We ran HSE06 hybrid DFT on Ba4ZnCd in Cmmm (-3% biaxial strain in the (001) plane) (remark: without LO-TO splitting) and found that its top zone-centre optical mode is 102 cm⁻¹.

When Ti<sub>4</sub>TaCN<sub>4</sub> in #156 is calculated with HSE06 hybrid DFT, the magnetic moment is 0.19 μ_B/atom.

We ran DFT-LDA on GaAsSiS in #156 and found that its conduction-band effective mass is 0.39 m0.

We ran vdW-DF2 on HfS<sub>2</sub> in #166 (at 1 GPa) and found that its lowest q = 0 optical phonon frequency ν<sub>opt</sub> (minus sign if imaginary) is 123.1 cm⁻¹.

We ran HSE06 hybrid DFT on LiCuSc2S4 in I-42m and found that its computed energy band gap is 2.88 eV.

When PtMn<sub>2</sub>Mo in #123 is calculated with PET-OMat-S (machine-learned potential) (remark: without LO-TO splitting), the top zone-centre optical mode is 234 cm⁻¹.

When Ca3ZnO4 in Cmmm (-2.4% uniaxial strain along [001], other dimensions held) is calculated with DD-RSH-CAM, the computed energy band gap is 6.30 eV.

We ran PET-MAD-S 1.6 (machine-learned potential) on Mo<sub>2</sub>VHf<sub>2</sub> in #166 and found that its bulk modulus K is 157 GPa.

We ran DFT (PBEsol) on MoY<sub>3</sub>O<sub>6</sub> in #148 and found that its E<sub>form</sub> is -3.08 eV atom⁻¹.

We ran DFT (PBEsol) on AlB2-type VB<sub>2</sub> in #191 and found that its electronic density of states near the Fermi level (within about 0.4 eV) is 0.387 states/eV per atom.

We ran OFR2 on TaCo<sub>2</sub>Si<sub>2</sub> in #139 and found that its computed energy band gap is 0.00 eV.

When MgBaC<sub>4</sub> in #65 is calculated with SCAN, the E<sub>form</sub> is 0.21 eV atom⁻¹.

We ran r2SCAN+SOC on AlGa<sub>3</sub>N<sub>3</sub>P in #156 and found that its E<sub>form</sub> is -0.62 eV atom⁻¹.

When Zn<sub>2</sub>AgAu<sub>2</sub>Ba in #12 is calculated with HSE06 hybrid DFT, the electronic density of states near the Fermi level (within about 0.4 eV) is 0.299 states/eV per atom.

We ran r2SCAN meta-GGA on InScGe2O7 in C2 and found that its ρ is 4.949 g/cc, its average nearest-neighbor distance is 1.810 Å, its unit-cell edge length a is 6.658 Å, its lattice parameter b is 8.752 Å, its unit-cell edge length c is 4.924 Å and its β (conventional cell) is 102.8 deg.

When Zr<sub>2</sub>LaBaO<sub>5</sub> in #123 (on the lattice of BaLaTi2O5) is calculated with MS1, the electronic density of states near the Fermi level (within about 0.2 eV) is 0.158 states/eV per atom.

When CsPbGaCl6 in P312 is calculated with r2SCAN meta-GGA, the volume is 35.4 A^3/atom.

We ran PET-OMat-S (machine-learned potential) on InNi<sub>2</sub>CoSb in #156 and found that its lowest q = 0 optical phonon frequency ν<sub>opt</sub> (minus sign if imaginary) is 81.76 cm⁻¹.

When InAu2Sb in R-3m is calculated with RPA@r2SCAN, the E<sub>form</sub> is -0.03 eV atom⁻¹.

We ran DFT (PBEsol) on Ba<sub>4</sub>GeS<sub>5</sub> in #79 and found that its E<sub>form</sub> is -1.74 eV atom⁻¹.

When Si5C3 in R3m (+2% uniaxial strain along [0001], other dimensions held) is calculated with non-SCC DFTB (tight binding) (remark: doubtful: it relaxed to a cell whose proportions differ from the given one's by over 8%; without LO-TO splitting), the top zone-centre optical mode is 991 cm⁻¹.

When AgCsPo in #129 (+3% biaxial strain in the (001) plane) is calculated with r2SCAN+SOC, the strain energy is 5.683 meV/atom and the direction-averaged in-plane stress σ<sub>ip</sub> (positive for tension) is 0.789 GPa.

We ran DFT-LDA on AgPO3 in C2/m and found that its volume is 10.5 A^3/atom. Measurements on AgPO3 (P21/c) find a volume of 13.11 Å³/atom (diffraction).

We ran DFT (PBEsol) on Sn<sub>3</sub>PdSr in #107 and found that its electronic density of states near the Fermi level (within about 0.2 eV) is 0.339 states/eV per atom, its directionally averaged bare plasma frequency is 4.558 eV, its intraband plasma frequency ω<sub>p</sub> (E ∥ ab) is 4.899 eV, its free-carrier plasma energy in the c direction is 3.785 eV, its directionally averaged resistivity–mean free path product is 19.17 10⁻¹⁶ Ω m² and its ρλ figure of merit for basal-plane transport is 17.20 10⁻¹⁶ Ω m².